RPBE gives Th3Si2 in P4/mbm a total magnetic moment per atom of 0.0 Bohr magnetons per atom.

RPBE predicts that LaIr3 in R-3m has a total magnetic moment per atom of 0.0 Bohr magnetons per atom.

BEEF-vdW predicts that Pb2MnO4 in P-421c (remark: in its own antiferromagnetic order) has a total magnetic moment per atom of 0.0 Bohr magnetons per atom.

BLYP gives Co2MnSn in Fm-3m a total magnetic moment per atom of 1.3 Bohr magnetons per atom. Experimentally, it has a saturation moment per atom of 1.27 μB (saturation magnetisation).

vdW-DF2 gives Pt2B in P63/mmc a total magnetic moment per atom of 0.0 Bohr magnetons per atom.

revTPSS gives Ir3Ge7-type Mo3Sb7 a total magnetic moment per atom of 0.0 Bohr magnetons per atom.

revPBE+D3 gives potassium blue bronze (K3Mo10O30) a total magnetic moment per atom of 0.0 Bohr magnetons per atom.

r²SCAN+rVV10 predicts that CrSb2 in Pnnm (remark: in its own antiferromagnetic order) has a total magnetic moment per atom of 0.0 Bohr magnetons per atom. Experimentally, CrSb2 (I4/mcm) has a saturation moment per atom of 0.4 μB (saturation moment).

DFT (PBE) predicts that D8₈ Mn5Si3 (remark: in its own antiferromagnetic order) has a total magnetic moment per atom of 0.0 Bohr magnetons per atom.

revPBE predicts that wolframite-type MnMoO4 (remark: in its own antiferromagnetic order) has a total magnetic moment per atom of 0.0 Bohr magnetons per atom.

r²SCAN0 gives ZnCr2Se4 in Fd-3m a total magnetic moment per atom of 0.9 Bohr magnetons per atom. As measured, it has a saturation moment per atom of 0.8571 μB (spinel, 2 K, magnetisation).

r2SCAN meta-GGA predicts that Cs2CuCl4 in Pnma (remark: in its own antiferromagnetic order) has a total magnetic moment per atom of 0.0 Bohr magnetons per atom. Experiment gives Cs2CuCl4 (tetragonal layered, I4/mmm) a saturation moment per atom of 0.1557 μB (in the basal plane, 2 K, SQUID magnetization).

HSE06 hybrid DFT predicts that USi3 in Pm-3m (remark: in its own antiferromagnetic order) has a total magnetic moment per atom of 0.0 Bohr magnetons per atom.

LAK predicts that Fe2SiO4 olivine (remark: in its own antiferromagnetic order) has a total magnetic moment per atom of 0.0 Bohr magnetons per atom.

HSEsol gives YbAs in Fm-3m a total magnetic moment per atom of 0.3 Bohr magnetons per atom.

HSEsol predicts that K3Cr2P3S12 in P21/c (remark: it relaxed far from the starting structure; in its own antiferromagnetic order) has a total magnetic moment per atom of 0.0 Bohr magnetons per atom.